First-principles data

## La2Sc2Bi2P [I4/mmm, no. 139], neutral vacant lanthanum site, 35-atom supercell
r2SCAN+SOC results
D(E) averaged from about 0.4 eV below to about 0.4 eV above E_F: 0.763 states/eV per atom

## Mg5HfAu6 [P-1]
r2SCAN results
D(E) averaged from about 0.4 eV below to about 0.4 eV above E_F: 0.349 states/eV per atom

## NiAs-type AlP [P63/mmc, no. 194]
HSE06 results
remark: doubtful
D(E) averaged from about 0.4 eV below to about 0.4 eV above E_F: 0.156 states/eV per atom

## CaLaAl2Si2 [P-3m1], Hf substituting for Ca, 1 in 4
HSE06 results
D(E) averaged from about 0.4 eV below to about 0.4 eV above E_F: 0.275 states/eV per atom

## rock-salt TiC [Fm-3m]
PBEsol results
D(E) averaged from about 0.4 eV below to about 0.4 eV above E_F: 0.160 states/eV per atom
Voigt–Reuss–Hill shear modulus: 190.3 GPa
aggregate Young's modulus Y (VRH): 461.3 GPa
c11: 551.9 GPa
c12: 124.1 GPa
c44: 176.1 GPa
lab value: shear modulus 182 GPa (cubic, polycrystal, 293 K, isotropic average from single-crystal data), Young's modulus 440 GPa, C11 524.5 GPa (single crystal, 298 K), C12 113 GPa, C44 175 GPa (NaCl structure)

## TaW3Mo4 [Pmmm, no. 47], rhenium replacing tungsten (site 2 of 2), on 1 of 12 sublattice sites
r2SCAN+SOC results
D(E) averaged from about 0.4 eV below to about 0.4 eV above E_F: 0.438 states/eV per atom

## Hf4GeC2Bi [P-6m2, no. 187], neutral vacant carbon site, 32-atom supercell
HSE06 results
D(E) averaged from about 0.4 eV below to about 0.4 eV above E_F: 0.385 states/eV per atom

## Hf6Al2N [Fm-3m], neutral H interstitial, 36-atom cell
optB88-vdW results
D(E) averaged from about 0.4 eV below to about 0.4 eV above E_F: 0.677 states/eV per atom